Calculated properties

CaPtO3 in Cmcm, temperature: 300, mass of: Ca, mass: 87.6 / Boltzmann equation in the hybrid HSE06, with Ca's mass set to 87.6 / proportion of lattice thermal conductivity due to interband phonon tunnelling at 300 K (Boltzmann transport, HSE06, modified mass for one element): 0.71 % / 4ph share of the total scattering rate of heat-carrying phonons at 300 K (HSE06 phonon BTE, mass substitution on one element): 6.4 % / 50% heat accumulation mean free path Λ50 at 300 K from the Boltzmann transport equation (HSE06, mass substitution on one element): 40.3 nm / a-axis phonon thermal conductivity κph at T = 300 K from HSE06 Boltzmann transport with one element's mass artificially changed: 44.27 W/mK / HSE06 phonon thermal conductivity in the b direction at 300 K from Boltzmann transport theory with one element's mass artificially altered: 10.63 W/mK / κ_lat,c (300 K, BTE, HSE06, mass substitution on one element): 20.83 W/mK
Fe-Co-Al compound Fe4CoAl2 in R-3m, rhombohedral / DFT (r2SCAN) / bulk modulus K: 156 GPa
barium cadmium fluoride BaCdF4 in Cmc21, orthorhombic / the Bethe-Salpeter equation for an X-ray absorption spectrum (on r2SCAN's bands) (remark: at one of F's 4 sites) / BSE-calculated cross-section σ at the first peak of the fluorine K-edge NEXAFS spectrum: 1.11 Mb
gallium aluminum nitride Ga2AlN3 in Imm2, orthorhombic / HSE06 with spin-orbit coupling / CB-edge spin splitting Δc from HSE06: 0.000 meV / HSE06 band-gap energy (SOC included): 3.60 eV / VBM spin splitting (HSE06): 0.000 meV / coefficient of the k-linear term in the valence-band-edge spin splitting calculated with HSE06: 0.00 eV Å / coefficient of the k-linear term in the conduction-band-edge spin splitting calculated with HSE06: 0.00 eV Å / Eg^dir − Eg (HSE06+SOC): 0.00 eV; vs measured: Ga2AlN3 (alloy, P63mc): band gap 4.09 eV (film, photoluminescence peak)
copper silicide Cu8Si in I4/mmm, tetragonal, (301) face / DFT (r2SCAN) / vacuum work function: 4.90 eV
Sr2SCl2 in R-3m / r2SCAN+rVV10 / LTC in the direction of easiest heat flow at 300 K from the phonon Boltzmann equation at the r2SCAN level: 4.71 W/mK
CaLaMnSbO6 in Pc, monoclinic / r2SCAN+U / net magnetic moment μ: 0.00 Bohr magnetons per atom
KCu4MgV3O13 in P21/m / r2SCAN+U (remark: without LO-TO splitting) / highest phonon wavenumber at q = 0 (without LO–TO splitting): 962 1/cm
lanthanum zinc oxide La2Zn2O5 in Pnma, orthorhombic / a fit to the RPA's screening (on r2SCAN's bands) / inverse screening length: 1.42 Å⁻¹
cadmium zinc selenide CdZn2Se3 in Imm2, orthorhombic / r2SCAN+rVV10 / bulk modulus K: 63 GPa
CaCu3Mn2Ru2O12(110) surface in C2/m, monoclinic / DFT (r2SCAN) / surface energy γ: 1.44 J/m²
Nd2CoN3 in Immm, j: 0.2, double counting: fixed, bands: r2scan, kelvin: 600 / r2SCAN+DMFT at 600 K with J = 0.2 eV and a fixed double counting / relative change in ρ at one-tenth of the assumed scattering rate: 68 %
La(CN2)Cl in P21/m, monoclinic / r2SCANh / net magnetic moment μ: 0.00 Bohr magnetons per atom
zirconium nickel arsenide Zr2NiAs2 in P63/mmc, hexagonal / r2SCAN+rVV10 / cell volume per atom: 17.4 A^3/atom
yttrium vanadium oxide Y3VO6 in R-3, rhombohedral / DFT (r2SCAN) / cell volume per atom: 13.6 A^3/atom
Ge2Se3 in R-3m, rhombohedral / r2SCAN+rVV10 / net magnetic moment μ: 0.00 Bohr magnetons per atom
zinc beryllium oxide Zn2BeO3 in Cmc21, orthorhombic / r2SCAN+rVV10, harmonic / lowest zone-centre optical mode frequency calculated with r2SCAN (negative if imaginary): 116 1/cm / r2SCAN maximum zone-center phonon frequency without the nonanalytic correction: 744 1/cm / r2SCAN frequency of the softest cell-doubling mode (imaginary shown as negative): 81 1/cm / frequency of the most unstable phonon mode from r2SCAN (negative, or 0 if all modes are stable): 0 1/cm / ω_max (r2SCAN): 857 1/cm / avg. phonon freq. (DFT, r2SCAN): 417 1/cm
Th4GeAs3 in Pm-3m, cubic / DFT (r2SCAN) / resistivity ρ at 300 K: 18.5 μΩ-cm
copper antimonide CuSb in P63/mmc, hexagonal, (10-10) face / DFT (r2SCAN) / vacuum work function: 4.47 eV
hexagonal YGaO3(11-20) surface in P63cm, hexagonal / DFT (r2SCAN) / valence band maximum below the vacuum level: 6.09 eV
copper vanadium telluride (Cu3VTe4) in P-43m, cubic / DFT (r2SCAN) / LTC in the direction of easiest heat flow at 300 K from the phonon Boltzmann equation at the r2SCAN level: 6.37 W/mK
Pd-In compound Pd5In3 in Pbam, orthorhombic / r2SCAN, from the optical spectrum / free-carrier plasma frequency ωp: 4.21 eV
Ti6N in P-31m / DFT (r2SCAN) / cell volume per atom: 15.4 A^3/atom
Pb4InTe5 in I4/mmm / DFT (r2SCAN) / ΔEf: -0.47 eV per atom
CdI2-type iridium ditelluride / r2SCAN+D4 / net magnetic moment μ: 0.00 Bohr magnetons per atom
Hf2ZrGeO8(112) surface in I-42m, tetragonal / DFT (r2SCAN) / surface energy γ: 1.59 J/m²
perovskite lanthanum tungsten nitride / HSE06 with spin-orbit coupling where it matters, at 300 K / density of states effective mass for electrons mde with the HSE06 hybrid functional: 2.69 m₀
Fe2P-type Pt2Ge / DFT (r2SCAN) / bulk modulus K: 186 GPa
Mg2Al2Se4S in P-3m1 / r2SCAN+rVV10 / κph,a (300 K, r2SCAN BTE): 7.73 W/mK / κL along b at 300 K (r2SCAN, phonon BTE): 7.73 W/mK / c-axis phonon thermal conductivity κph at T = 300 K (Boltzmann transport equation, r²SCAN meta-GGA): 0.92 W/mK / cutoff MFP giving half of the total lattice thermal conductivity at 300 K by the BTE with the r2SCAN meta-GGA: 22.7 nm / isotopically pure average lattice thermal conductivity at 300 K (r2SCAN, BTE): 5.65 W/mK / 4ph scattering rate Γ_4ph normalised by the total rate for heat-carrying modes at 300 K (BTE with r2SCAN force constants): 8.2 %
ordered Hf0.5Ti0.5O2(102) surface in P21212, orthorhombic / DFT (r2SCAN) / valence band maximum below the vacuum level: 7.83 eV
LiSrYS3 in C2/m / DFT (r2SCAN) / D_calc: 3.43 g/cc / E_compound − E_competing phases: 1 meV/atom / E_coh: 4.96 eV per atom
silver indium gallium oxide Ag2InGaO4 in P2/m, monoclinic / DFT (r2SCAN) / cell volume per atom: 13.3 A^3/atom